Computed values

[DFT (r2SCAN)] MoPt3 (Pm-3m): crystal density = 18.35 g/cc, signed distance to the hull of all other phases (positive above) = 152 meV per atom, cohesion energy = 5.84 eV/atom, total density of states (TDOS) at EF = 0.66 per eV per atom
[r2SCAN+rVV10] mitrofanovite Pt3Te4 (R-3m): mean atomic volume = 23.8 Å3/atom; vs experimental value: volume = 23.21 Å³/atom (diffraction)
[DFT (r2SCAN)] (101) fct iron platinum surface (remark: on (101)): dissociative adsorption barrier of gas-phase H2S (r2SCAN) = 0.00 eV
[r2SCAN+rVV10] EuGeBr (P-3m1): mean atomic volume = 28.5 Å3/atom